{"formula": "Ti2PtCuAl2(11-20)", "sg": "P-6m2", "case": "thickness t = 8.7 Å", "xc": "MS-B86bl", "remark": "doubtful: it includes the strain energy of another functional's geometry", "specific surface energy [J/m²]": 1.84}
{"formula": "La2ZnTiO6", "sg": "P21/c", "case": "Hf substituting for La, 1 in 8", "xc": "hybrid DFT (HSE06)", "calculated width of the largest electronic gap close to EF [eV]": 2.907, "calculated energy gap between occupied and unoccupied states [eV]": 1.786, "net magnetic moment of the simulation cell (spin only) [μB]": 1, "maximum local spin moment [μB]": 0.702, "experiment": "undoped La2ZnTiO6 (P21/c): band gap 3.9 eV (powder, diffuse reflectance)"}